{"compound": "bismuth orthoborate", "space_group": "R3m", "method": "optB86b-vdW", "V/N [Å³ per atom]": 12.1, "expt.": "BiBO3 (P21/c): volume 13.07 Å³/atom (diffraction)"}
{"compound": "CsHfF5", "space_group": "P4/m", "method": "r2SCAN", "V/N [Å³ per atom]": 21.6}
{"compound": "K₄(SO₄)Te", "space_group": "P3m1", "method": "r²SCAN+rVV10", "V/N [Å³ per atom]": 21.6}
{"compound": "Y2Mn3Ru", "space_group": "R-3m", "method": "r2SCAN", "V/N [Å³ per atom]": 18.7}
{"compound": "Ca₃Cr₂O₄Br₂", "space_group": "I4/mmm", "method": "r²SCAN+rVV10", "V/N [Å³ per atom]": 15.8}
{"compound": "Na₃TlPb₄", "space_group": "I4₁22", "method": "r2SCAN", "V/N [Å³ per atom]": 28.5}
{"compound": "cesium chromium trichloride", "space_group": "C2/c", "method": "r²SCAN+U", "V/N [Å³ per atom]": 28.8, "expt.": "CsCrCl3 (P63mc): volume 28.38 Å³/atom (diffraction)"}
{"compound": "tetragonal Na₂ZnSnS₄", "method": "r2SCAN", "V/N [Å³ per atom]": 24.6}
{"compound": "NaEuMo2O8", "space_group": "C2/m", "method": "r2SCAN", "V/N [Å³ per atom]": 16.7}
{"compound": "Sr2FeRhO6", "space_group": "P4/mmm", "method": "r2SCAN", "V/N [Å³ per atom]": 11.8}
{"compound": "Gd₃PdAl₅", "space_group": "P-62m", "method": "r2SCAN", "V/N [Å³ per atom]": 21.0}
{"compound": "Cu₂CoMnS₄", "space_group": "I-4", "method": "r2SCAN", "V/N [Å³ per atom]": 17.9}